Simulation summary

crystal & symmetry & system & method & remark & result & observed \\
\hline
merenskyite (palladium ditelluride) & - & -0.75% uniaxial strain along [0001] & AM05 & doubtful: the differences between the cells may be largely numerical noise or rounding & lowest ω$_{opt}$(Γ) (< 0 if imaginary) 76.50 cm⁻¹ & - \\
In$_{4}$AlGaP$_{2}$As$_{4}$ & Cm & -0.75% biaxial strain in the (001) plane & r2SCAN meta-GGA & - & volume 25.4 Å³/atom & - \\
RaAlInTe$_{4}$ & I222 & -1.2% uniaxial strain along [100] & r²SCAN+rVV10 & - & volume 37.5 Å³/atom & - \\
CaBeSi$_{2}$As$_{4}$ & I-4 & - & DFT-LDA & - & hole effective mass (harmonic mean over directions) 0.760 m_e & - \\
Nb$_{5}$Ru & P4/mmm & +1.6% uniaxial strain along [100] & rVV10 & - & DOS within ~0.2 eV of E$_{F}$ 0.836 states/eV per atom; total energy per atom referenced to zero strain 2.261 meV per atom; uniaxial stress (tension positive) 2.542 GPa & - \\
Ti3Fe2Ga3 & P-62m & - & SevenNet-l3i5 (machine-learned potential) & - & highest zone-center phonon frequency of the computed cell 295.0 cm⁻¹ & - \\
Ag$_{2}$ZnGeSe$_{4}$ & I-42m & - & r2SCAN meta-GGA & - & volume 24.8 Å³/atom & - \\
W$_{3}$Ge$_{4}$Si$_{2}$ & C222 & - & DFT (PBEsol) & - & volume 14.4 Å³/atom & - \\
AlGaSe$_{2}$ & Cm & - & PET-OMat-S+D3(BJ) (machine-learned potential) & - & Hill-averaged shear modulus G$_{H}$ 15.31 GPa; aggregate Young's modulus Y (VRH) 38.24 GPa; Poisson's ratio (Voigt–Reuss–Hill average) 0.249 & - \\
Ga$_{2}$SSe$_{2}$ & Imm2 & - & DFT (PBEsol) & - & volume 23.4 Å³/atom & - \\
PtCu$_{2}$Zn$_{3}$ & P4/mmm & - & DFT (PBEsol) & - & bulk modulus 153 GPa & - \\
Tl$_{4}$SbBi$_{3}$ & P-43m & on the lattice of In4SbBi3 & AM05 & without LO-TO splitting & highest Γ-point phonon frequency 147 cm⁻¹ & - \\
KNaZnTe$_{2}$ & I-4m2 & - & HSE06 hybrid DFT & - & volumetric mass density 3.979 g/cm³; mean NN distance 3.056 angstrom; lattice parameter a 4.591 angstrom; c lattice constant 15.15 angstrom; average of the 8 shortest interatomic distances from the Zn site 3.051 angstrom & - \\
MgHg$_{2}$Be$_{3}$S$_{6}$ & Cm & - & DFT (PBEsol) & - & polycrystalline transverse sound velocity 2.569 km s⁻¹; θ$_{D}$^el 323.1 K & - \\
Cs$_{2}$SbF$_{5}$ & Cmcm & - & r2SCAN meta-GGA & - & ΔH$_{f}$ -2.84 eV per atom & - \\
Mg$_{3}$GeO & Pm-3m & - & HSE06 hybrid DFT & - & ΔH$_{f}$ -1.12 eV per atom & - \\
LaPtNiGa & R3m & - & DFT (PBEsol) & - & θ$_{D}$^el 228.4 K & - \\
SrPtGe2Si & I4mm & - & HSE06 hybrid DFT & - & calculated band gap E$_{g}$ 0.00 eV & - \\
α-arsenic & - & -3% uniaxial strain along [11-20] & LDA (VWN) & - & DOS within ~0.2 eV of E$_{F}$ 0.152 states/eV per atom; ⟨v$_{F}$⟩ 5.628 10⁵ m/s & - \\
Co2HfSi2 & I4/mmm & +1% biaxial strain in the (110) plane & DFT (PBEsol) & - & volume 13.2 Å³/atom & - \\
tantalum hemicarbide (Ta$_{2}$C) & P-31m & - & DFT-LDA & - & DOS within ~0.4 eV of E$_{F}$ 0.396 states/eV per atom & - \\
trigonal lithium hexafluorozirconate & - & - & vdW-DF3-opt2 & - & volume 11.1 Å³/atom & volume = 11.12 Å³/atom (diffraction) \\
Sn$_{2}$HfF$_{8}$ & C2/m & - & vdW-DF3-opt1 & - & calculated minimum vertical band gap 3.994 eV & - \\
TaV$_{2}$N$_{3}$ & P4/mmm & - & r2SCAN meta-GGA & without LO-TO splitting & highest Γ-point phonon frequency 672 cm⁻¹ & - \\